Simulation summary

With r²SCAN, we obtain for a neutral W vacancy defect (Vac_{W}) in NbW2Mo3 (Cmmm) (36-atom cell) a mean radial displacement of the defect's first coordination shell (positive outward) of -0.032 angstrom and a largest displacement of a host atom of 0.118 angstrom.

Calculations on a substitutional Sc impurity at the Hf site (Sc_{Hf}) (next to 6 Au and 4 Rh) in Hf2RhAu3 (P4mm) (1 in 8) with r²SCAN yield a unit cell dimension a of 3.499 angstrom, a unit-cell parameter c of 8.707 angstrom, a mean dopant-site bond length (CN = 10) of 2.883 angstrom and a change in cell volume per atom of -0.009 %.

Calculations on MgCu2SiSSe3 (Cm) with r²SCAN yield a unit cell dimension a of 7.915 angstrom, a unit-cell parameter b of 7.936 angstrom and a unit-cell parameter c of 6.627 angstrom.

Calculations on Pt3Pd2Cu (P-3m1) with HSE06 yield a density of electronic states g(E) within roughly 0.2 eV on either side of the Fermi level of 0.951 states/eV per atom.

With r²SCAN, we obtain for a substitutional Cu impurity at the Zn site (Cu_{Zn}) (site 2 of 3) in Mg2Zn5Te7 (Imm2) (1 in 10) a unit cell dimension a of 4.373 angstrom, a unit-cell parameter b of 30.81 angstrom, a unit-cell parameter c of 6.179 angstrom, a mean dopant-site bond length (CN = 4) of 2.585 angstrom and a change in cell volume per atom of -0.967 %.

Calculations on Pd2CoNiSn8 (I4/mmm) with PET-OMat-S (machine-learned potential) yield a formation energy of -0.2 eV per atom.

Calculations on Nb3MoCo3 (P6mm) with LDA yield a computed energy gap of 0.0 eV.

Calculations on V7Rh (I4/mmm) with r²SCAN yield a computed energy gap of 0.0 eV.

With WC, we obtain for Au substituting for Co in LaCo (R-3m) (1 in 14) (remark: doubtful: it includes the strain energy of another functional's geometry) a substitutional energy of -0.5 eV.

With r²SCAN, we obtain for a substitutional Hf impurity at the Zr site (Hf_{Zr}) (3-fold site) in Zr3C2Sn (P63/mmc) (1 in 18) a density of electronic states g(E) within roughly 0.4 eV on either side of the Fermi level of 0.263 states/eV per atom.

Calculations on Sn4CdHg3Se8 (R3m) with HSE06+D3 yield a density of 6.127 g/cm^3, an average nearest-neighbour interatomic distance of 2.660 angstrom, a unit cell dimension a of 8.382 angstrom, a unit-cell parameter c of 24.33 angstrom, a Hg–neighbour distance averaged over the 4 closest atoms of 2.651 angstrom and a Cd–neighbour distance averaged over the 4 closest atoms of 2.656 angstrom.

Calculations on Fe4Co4Pt (Imm2) with PET-OMat-S (machine-learned potential) yield a bulk modulus B of 154 GPa.

With LDA, we obtain for Zr3MoVRuSi3 (Pm) (remark: doubtful: it includes the strain energy of another functional's geometry) a formation energy referenced to the Amm2 phases of Zr3MoRu2Si3 and Zr3MoV2Si3 of 19.26 meV/atom.

With GW (G0W0 from PBEsol), we obtain for CdGa2GeN4 (I-42m) a computed energy gap of 2.2 eV.

Calculations on CaZrGe2O7 (C2) with TASK (remark: doubtful) yield an electron band mass of 0.90 m0.

With PBEsol+D3(BJ), we obtain for Zn2Ga2N2SO (Pm) (remark: doubtful: the gap is so narrow that the bands may be inverted) a harmonic mean of the directional hole effective masses of 0.319 m0.

Measurements on Ag2HgSnSe4 (Pmn21) find a = 8.461, b = 7.34, c = 6.99 Å (diffraction, on the paper's own axes). Calculations on Ag2HgSnSe4 (Pmn21) with r²SCAN yield a unit cell dimension a of 8.459 angstrom, a unit-cell parameter b of 7.506 angstrom and a unit-cell parameter c of 7.106 angstrom.

With PBEsol, we obtain for Li2HgSnS3Te (Cm) an atomic volume of 24 Å³ per atom.

With r²SCAN, we obtain for a ZrTaSi(001) slab (I4/mmm) (14.6 Å film) an average nearest-neighbour interatomic distance of 2.743 angstrom, a slab thickness between the outermost nuclei of 12.18 angstrom and a shortest interatomic contact of 2.718 angstrom.

Calculations on In3Ga2Al2P7 (R3m) with r²SCAN yield a unit cell dimension a of 3.995 angstrom and a unit-cell parameter c of 68.77 angstrom.

Calculations on Mo4CrW3Mn4Al4 (P-43m) with PBEsol (remark: not the ground state) yield a density of electronic states g(E) within roughly 0.4 eV on either side of the Fermi level of 0.906 states/eV per atom, a spin polarization near EF of -22.31 %, a largest on-site spin moment of 1.978 μ_B, a formation energy referenced to the F-43m phases of MoCrMnAl and MoWMnAl of 6.775 meV/atom, an arithmetic mean of the Voigt and Reuss shear moduli of 79.28 GPa and a Hill Young's modulus EH of 210.2 GPa.

With r2SCAN+rVV10+SOC, we obtain for Ge2SnF8 (C2/m) a harmonic mean of the directional hole effective masses of 1.937 m0.

With PBEsol, we obtain for ordered Mg0.4Cd0.6Te (I-4m2) an atomic volume of 34 Å³ per atom.

Calculations on the (11-20) surface of MnFe4Co (P3m1) (7.3 Å film) with GAM yield a density of electronic states g(E) within roughly 0.2 eV on either side of the Fermi level of 1.217 states/eV per atom, a spin polarization near EF of -59.72 % and a largest on-site spin moment of 3.755 μ_B.

With HSE06, we obtain for a sheet of U4O8BrCl3 a computed energy gap of 2.4 eV.

Calculations on BeZn3TeS3 (R3m) with PBEsol yield an ε∞ (isotropic average) of 6.677 and a mean long-wavelength refractive index of 2.584.

Calculations on the (101) surface of Ti5MoRu4 (P4/mmm) (12.0 Å film) with HSE06 yield a density of electronic states g(E) within roughly 0.2 eV on either side of the Fermi level of 0.324 states/eV per atom.

Calculations on an Ag2Cu3(100) slab (P4/mmm) (4.2 Å film) with MEAM (force field) yield a surface energy σ of 1.1 J/m2.

With LAK, we obtain for Sr2Mg5Ag5 (Pmmm) a computed energy gap of 0.0 eV.

Calculations on MgFeF4 (C2/c) with r²SCAN yield a largest on-site spin moment of 3.567 μ_B.

With EAM (force field), we obtain for PtPd6Au2 (C2/m) a softest optical mode frequency at q = 0 (negative if unstable) of 61.84 cm^-1.

With HSE06, we obtain for ScAu2Zn2Ga (P-3m1) (remark: doubtful: it includes the strain energy of another functional's geometry) a formation energy of -0.4 eV per atom.